DFT results

Task: estimate the GGA-PBEsol result for HgPbZn2Te4 in C2/m.
Answer: mean atomic volume 26.0 Å3/atom

Experimentally, unstrained O3SnSr (Pnma) has a volume of 13.07 Å³/atom (diffraction).
Q: What does SevenNet-0 (machine-learned potential) give for tetragonal O3SnSr (+1.5% (001) biaxial strain)?
A: The mean atomic volume is 14.0 Å3/atom.